Computed values

RaThN2 (P63/mmc)
functional: r2SCAN meta-GGA
compression modulus: 111 GPa

cubic F2Mg (No. 205)
functional: r2SCAN meta-GGA
compression modulus: 116 GPa
experiment: bulk modulus = 123 GPa (PdF2 type)

tetragonal BBeW (No. 109)
functional: DFT (PBEsol)
compression modulus: 286 GPa

Nb3Re (P4/mmm)
functional: r2SCAN meta-GGA
compression modulus: 221 GPa

BiTaO4 (Pnna)
functional: r2SCAN meta-GGA
compression modulus: 105 GPa

Ni4BeB4 (C2/m)
functional: r2SCAN meta-GGA
compression modulus: 255 GPa

rhombohedral HgO3Zr (No. 167)
functional: r2SCAN meta-GGA
compression modulus: 181 GPa

cubic CuGaPdRh (No. 216)
functional: DFT (PBEsol)
compression modulus: 204 GPa

monoclinic NaO3RbSi (No. 9)
functional: r2SCAN meta-GGA
compression modulus: 57 GPa

orthorhombic ClH4I3Sr4 (No. 25)
functional: r2SCAN+rVV10
compression modulus: 29 GPa

orthorhombic C2LuNi (No. 38)
functional: r2SCAN meta-GGA
compression modulus: 178 GPa

tetragonal GeO8Zr3 (No. 121)
functional: r2SCAN meta-GGA
compression modulus: 219 GPa

orthorhombic AsCTa3 (No. 63)
functional: r2SCAN meta-GGA
compression modulus: 226 GPa

CsTlF3 (Fm-3m)
functional: r2SCAN+rVV10
compression modulus: 40 GPa

rhombohedral GeI3Na (No. 161)
functional: r2SCAN+rVV10
compression modulus: 11 GPa

rocksalt CTh (No. 225)
functional: r2SCAN+rVV10
compression modulus: 141 GPa
experiment: bulk modulus = 147 GPa (for a composition of about CTh₀.₉₅, at 300 K, by x-ray diffraction under pressure, on a powder)